Zr2PdPtCu2In2 [Pmmm], 2 + 2 superlattice by DFT-r2SCAN => density of states within about 0.4 eV of the Fermi energy 0.406 states/eV per atom
zinc-blende mercury sulfide by Stillinger-Weber (force field) => bulk modulus 69 GPa; vs lab value: HgS (cinnabar, P3121): bulk modulus 19.4 GPa (powder, compressibility data)
HfZrAl3 [C2], 4 + 4 superlattice by MACE-MPA-0 (machine-learned potential) => bulk modulus 120 GPa
cubic potassium niobate by DFT-r2SCAN => enthalpy of formation -2.82 eV per atom; vs lab value: KNbO3 (orthorhombic perovskite, Amm2): formation enthalpy -1336 kJ/mol, or -2.769 eV/atom (powder, 298 K, oxide melt solution calorimetry with thermochemical cycle)
NaAgCdSeS [P3m1], superlattice with 3/3 periodicity by DFT-PBEsol => computed E_gap 0.00 eV
Mg3ZnSe4 [P-43m] by DFT-PBEsol => k (193 nm) 1.635, static refractive index n(0) averaged over directions 2.302, birefringence (ne − no) 0.000
L21 TiCo2Sn by DFT-PBEsol => mass density 8.719 g/cm^3, average distance from each atom to its closest neighbor 2.601 Å, lattice constant a 6.006 Å, mean interatomic distance between titanium and its 8 nearest neighbouring atoms 2.601 Å; vs lab value: density 8.49 g/cm³ (AlCu2Mn type, X-ray density), a = 6.073 Å (298 K)
CoPdMn2 [R-3m] by vdW-DF-cx => density of states within about 0.4 eV of the Fermi energy 1.251 states/eV per atom, spin polarisation near the Fermi level 17.13 %, highest spin moment of any atom 2.980 μB